First-principles data

InGa3N4 (Pm), -2% uniaxial strain along [010]
functional: HSE06@PBE
theoretical minimum direct energy gap: 1.883 eV
expt.: In0.25Ga0.75N (alloy, wurtzite, P63mc): band gap = 2.71 eV (film, spectroscopic ellipsometry)

PbSi2N4 (Pm)
functional: GFN1-xTB (tight binding)
compression modulus: 123 GPa

InSe, sheet, +1.2% biaxial strain in its plane
functional: PBE
remark: doubtful
harmonic average of the effective mass of holes over crystal directions: 3.211 m0

monoclinic MoSeS (C2/m)
functional: PBE+D3(BJ)
harmonic average of the effective mass of holes over crystal directions: 0.834 m0

orthorhombic TiTaCoAl₃ (Amm2)
functional: r²SCAN
total magnetic moment per atom: 0.3 μB per atom

In5SbAs4 (Cm)
functional: SevenNet-l3i5 (machine-learned potential)
compression modulus: 45 GPa

orthorhombic CoPtPdMn (Pmmm), -2.4% uniaxial strain parallel to [010]
functional: r²SCAN
density of electronic states g(E) within roughly 0.4 eV on either side of the Fermi level: 0.619 states/eV per atom
maximum atom-resolved spin moment: 3.945 Bohr magnetons

BaRuO3 (Cmmm), on the lattice of SrRuO3
functional: HSEsol
maximum atom-resolved spin moment: 1.072 Bohr magnetons

WMoTe4 (P-6m2)
functional: PET-MAD-S 1.6 (machine-learned potential)
remark: doubtful: it includes the strain energy of another functional's geometry
heat of formation: -0.2 eV per atom

tetragonal CaSnTi₂O₆ (P4/mmm)
functional: revPBE
average volume per atom: 12 Å^3/atom

cubic S (Pm-3m)
functional: r²SCAN+rVV10
density of electronic states g(E) within roughly 0.2 eV on either side of the Fermi level: 0.434 states/eV per atom
average Fermi velocity: 15.41 10⁵ m/s

Sb2Se3, sheet
functional: HSE06
theoretical VBM–CBM gap: 0.9 eV

tetragonal SrAg₂Al₂ (I4/mmm)
functional: PBEsol
average volume per atom: 22 Å^3/atom

orthorhombic GeSi₃ (Fmm2)
functional: PET-MAD-S 1.6 (machine-learned potential)
average volume per atom: 22 Å^3/atom

Hg₂ClBr₃, atomically thin sheet
functional: PBE
electron affinity: 4.4 eV

orthorhombic SnGe₃O₈ (Immm)
functional: PBE
mass density: 6.132 g/cm³
average nearest-neighbor distance: 1.923 angstrom
length of lattice vector a: 5.993 angstrom
b-axis length: 6.429 angstrom
c-axis length: 6.531 angstrom
mean distance between the tin site and the 6 closest atoms: 2.049 angstrom